Compound, Symmetry, System, experiment, Functional, Remark, Result
Cu₂GaScSe₄, I4̄2m, -, -, DFT-HSE06, -, electron effective mass m* 0.72 m_e
AlGa₂PSb₂, I4̄m2, -, -, DFT-PBEsol, -, lowest q = 0 optical phonon frequency ν_opt (minus sign if imaginary) 50.13 cm-1
CaGePt₂Si, I4mm, -, -, vdW-DF-cx, -, average DOS within approximately ±0.2 eV of the Fermi level 0.508 states/eV per atom
AsIn₄NP₂, P4̄m2, -, -, DFT-HSE06, -, theoretical bandgap energy 0.31 eV
GePt₄Si, P4mm, -, -, DFT (LDA), -, V/N 15.1 A^3/atom
BMo, I4₁/amd, -, volume 10.23 Å³/atom (diffraction), DFT-HSE06, -, V/N 10.1 A^3/atom
GePdSi, Pmn2₁, -, -, DFT-r2SCAN, without LO-TO splitting, highest-frequency Γ mode without LO–TO splitting 374 cm-1
As₂Rb₄Zn, R3̄m, -, -, DFT-PBEsol, -, Debye temperature ΘD from the average sound velocity 139.8 K
Ba₂GaZn, P4/mmm, -, -, DFT-r2SCAN, -, V/N 34.0 A^3/atom
BaPb3Se4, Cmmm, -, -, DFT-HSE06, -, theoretical lowest direct band-gap energy E_dir 1.309 eV
Au5Sn, R32, at 10 GPa, Au5Sn (R32) at ambient pressure: volume 17.88 Å³/atom (diffraction), rev-vdW-DF2, -, V/N 17.3 A^3/atom
Ca₂La₂O₂S₃, C2/m, -, -, MGGAC, -, electron effective mass m* 0.95 m_e